We ran r2SCAN+rVV10 shifted to the HSE06 gap on La3MgAlTe7 (space group P6_3) and found that its refractive index at 589 nm (across c) is 3.44 and its refractive index at 589 nm (along c) is 3.45.

We ran r2SCAN+U shifted to the HSE06 gap on CaFeSnF6 (space group P42nm) and found that its refractive index at 589 nm (across c) is 1.66 and its refractive index at 589 nm (along c) is 1.67.

When Cs3O(NO2) (space group I4cm) is calculated with r2SCAN shifted to the HSE06 gap, the refractive index at 589 nm (across c) is 1.58 and the refractive index at 589 nm (along c) is 1.55.

When Am3O4Br (space group Cmcm) is calculated with r2SCAN shifted to the HSE06 gap, the refractive index at 589 nm (along a) is 2.57, the refractive index at 589 nm (along b) is 2.57 and the refractive index at 589 nm (along c) is 2.81.

When KClO3 (space group Pnma) is calculated with r2SCAN shifted to the HSE06 gap, the refractive index at 589 nm (along a) is 1.53, the refractive index at 589 nm (along b) is 1.64 and the refractive index at 589 nm (along c) is 1.58. When KClO3 (monoclinic, P21/m) is measured, the refractive index is 1.409 (at 589 nm, lower of two listed indices).

When Y2Cl3 (space group C2/m) is calculated with r2SCAN+rVV10 shifted to the HSE06 gap, the refractive index at 589 nm (at 10° from a) is 1.76, the refractive index at 589 nm (along b) is 2.25 and the refractive index at 589 nm (nearly perpendicular to the ab plane) is 2.63.

When Mg2NiBr6 (space group C2/m) is calculated with r2SCAN+U+rVV10 shifted to the HSE06 gap, the refractive index at 589 nm (at 27° from a) is 1.91, the refractive index at 589 nm (at 43° from c) is 1.95 and the refractive index at 589 nm (along b) is 1.96.

We ran r2SCAN+rVV10 shifted to the HSE06 gap on Sc2In3PuTe6 (space group C2/m) and found that its refractive index at 589 nm (along b) is 3.94, its refractive index at 589 nm (at 40° from c) is 4.12 and its refractive index at 589 nm (at 22° from a) is 4.36.

We ran r2SCAN+rVV10 shifted to the HSE06 gap on C11H14ClN3O2S (space group P-1) and found that its refractive index at 589 nm (at 3° from b) is 1.55, its refractive index at 589 nm (at 28° from a) is 1.91 and its refractive index at 589 nm (at 24° from c) is 2.06.

When K3Tm3US8 (space group R-3m) is calculated with r2SCAN+rVV10 shifted to the HSE06 gap, the refractive index at 589 nm (across c) is 2.18 and the refractive index at 589 nm (along c) is 2.02.

When Ba3GeSe5 (space group Pnma) is calculated with r2SCAN+rVV10 shifted to the HSE06 gap, the refractive index at 589 nm (along a) is 2.68, the refractive index at 589 nm (along b) is 2.54 and the refractive index at 589 nm (along c) is 2.56.

We ran r2SCAN shifted to the HSE06 gap on La(H2PO2)3 (space group P-1) and found that its refractive index at 589 nm (at 42° from b) is 1.64, its refractive index at 589 nm (at 45° from c) is 1.66 and its refractive index at 589 nm (at 46° from a) is 1.66.

We ran r2SCAN+U+rVV10 shifted to the HSE06 gap on CsCo2PuBr8 (space group R-3) and found that its refractive index at 589 nm (across c) is 1.83 and its refractive index at 589 nm (along c) is 1.86.

When Rb2LaBiSe4 (space group P2/m) is calculated with r2SCAN shifted to the HSE06 gap with spin–orbit coupling, the refractive index at 589 nm (nearly perpendicular to the ab plane) is 2.81, the refractive index at 589 nm (at 7° from a) is 3.24 and the refractive index at 589 nm (along b) is 3.44.

We ran r2SCAN+U+rVV10 shifted to the HSE06 gap on TlHoCoCl6 (space group P312) and found that its refractive index at 589 nm (across c) is 1.83 and its refractive index at 589 nm (along c) is 1.84.

We ran r2SCAN+U shifted to the HSE06 gap on SrUCl6 (space group R-3) and found that its refractive index at 589 nm (across c) is 1.74 and its refractive index at 589 nm (along c) is 1.75.

When LiScP2O7 (space group P2_1) is calculated with r2SCAN shifted to the HSE06 gap, the refractive index at 589 nm (nearly perpendicular to the ab plane) is 1.60, the refractive index at 589 nm (at 7° from a) is 1.62 and the refractive index at 589 nm (along b) is 1.62.

When BaPb3S4 (space group Cmmm) is calculated with r2SCAN+rVV10 shifted to the HSE06 gap, the refractive index at 589 nm (along a) is 3.72, the refractive index at 589 nm (along b) is 3.80 and the refractive index at 589 nm (along c) is 3.75.

When zuktamrurite (FeP2) is calculated with r2SCAN shifted to the HSE06 gap, the refractive index at 589 nm (along a) is 4.27, the refractive index at 589 nm (along b) is 4.80 and the refractive index at 589 nm (along c) is 4.08.

We ran r2SCAN+rVV10 shifted to the HSE06 gap on C5H11Cl2NO2PtS (space group P1) and found that its refractive index at 589 nm (at 7° from a) is 1.73, its refractive index at 589 nm (at 53° from c) is 1.83 and its refractive index at 589 nm (at 37° from c) is 1.92.

We ran r2SCAN shifted to the HSE06 gap on Ra2CuAmO6 (space group I4/mmm) and found that its refractive index at 589 nm (across c) is 3.32 and its refractive index at 589 nm (along c) is 2.51.

We ran r2SCAN shifted to the HSE06 gap on YTi2TaO8 (space group C2/m) and found that its refractive index at 589 nm (at 4° from a) is 2.15, its refractive index at 589 nm (along b) is 2.26 and its refractive index at 589 nm (nearly perpendicular to the ab plane) is 2.35.

When wurtzite BAs (space group P6_3mc) is calculated with r2SCAN shifted to the HSE06 gap, the refractive index at 589 nm (across c) is 3.03 and the refractive index at 589 nm (along c) is 3.14. In the lab, BAs (F-43m) shows a refractive index of 3.02 (single crystal, at 778 nm, Brewster angle). In the lab, BAs (zincblende, F-43m) shows a refractive index of 3.29 (298 K).

When K2HgTiO4 (space group C2) is calculated with r2SCAN shifted to the HSE06 gap, the refractive index at 589 nm (along b) is 1.83, the refractive index at 589 nm (at 6° from a) is 1.83 and the refractive index at 589 nm (nearly perpendicular to the ab plane) is 1.99.

We ran r2SCAN+rVV10 shifted to the HSE06 gap on AcTeBr (space group Pnma) and found that its refractive index at 589 nm (along a) is 2.80, its refractive index at 589 nm (along b) is 2.80 and its refractive index at 589 nm (along c) is 2.68.

When LiCu2UCl8 (space group P-1) is calculated with r2SCAN+U shifted to the HSE06 gap, the refractive index at 589 nm (at 45° from c) is 1.74, the refractive index at 589 nm (at 44° from a) is 1.77 and the refractive index at 589 nm (at 44° from b) is 1.87.

When PbMnInCl5 (space group C2/c) is calculated with r2SCAN+U+rVV10 shifted to the HSE06 gap, the refractive index at 589 nm (nearly perpendicular to the ab plane) is 1.95, the refractive index at 589 nm (at 8° from a) is 1.98 and the refractive index at 589 nm (along b) is 2.02.

We ran r2SCAN+rVV10 shifted to the HSE06 gap on C9H11N3O2S (space group P-1) and found that its refractive index at 589 nm (at 38° from b) is 1.56, its refractive index at 589 nm (at 37° from c) is 1.98 and its refractive index at 589 nm (at 53° from b) is 2.53.

We ran r2SCAN+rVV10 shifted to the HSE06 gap on CsLiLa2S4 (space group Cmcm) and found that its refractive index at 589 nm (along a) is 2.34, its refractive index at 589 nm (along b) is 2.29 and its refractive index at 589 nm (along c) is 2.33.

We ran r2SCAN+rVV10 shifted to the HSE06 gap on C10H8O5 (space group P-1) and found that its refractive index at 589 nm (at 26° from a) is 1.49, its refractive index at 589 nm (nearly perpendicular to the ac plane) is 1.89 and its refractive index at 589 nm (at 21° from c) is 2.10.

When Rb2H2Te (space group C2/c) is calculated with r2SCAN+rVV10 shifted to the HSE06 gap, the refractive index at 589 nm (at 32° from c) is 1.95, the refractive index at 589 nm (along b) is 1.99 and the refractive index at 589 nm (at 53° from a) is 1.99.

We ran r2SCAN shifted to the HSE06 gap with spin–orbit coupling on CsBi(SeO4)2 (space group R-3) and found that its refractive index at 589 nm (across c) is 1.84 and its refractive index at 589 nm (along c) is 1.86.